Calculated properties

Formula, Space group, Case, Theory, Mean atomic volume [Å³/atom], measured
La6Cu2SiGeSe14, #143, "ε_[1-100] = -1.2%, uniaxial", PBEsol, 25, -
antiperovskite Sr3PbO, -, -2% biaxial strain parallel to (110), HISS+SOC, 26, unstrained Sr3PbO (Pm-3m): volume 27.32 Å³/atom (diffraction)
Ta2MoIr, #123, -, r2SCAN, 16, -
CsCl-type CoFe, -, -2% biaxial strain parallel to (111), HSE06, 11, unstrained CoFe (Pm-3m): volume 11.66 Å³/atom (diffraction)
Nb5Mo3, #123, P = 3 GPa, r2SCAN, 17, -
BaScS2F, #123, -, PET-MAD-S 1.6 (machine-learned potential), 22, -
HfZr2Rh, #123, -, HSE06, 20, -
GaAl3N3As, P3m1, -2.4% biaxial strain in the (0001) plane, PET-OMAD-S (machine-learned potential), 13, -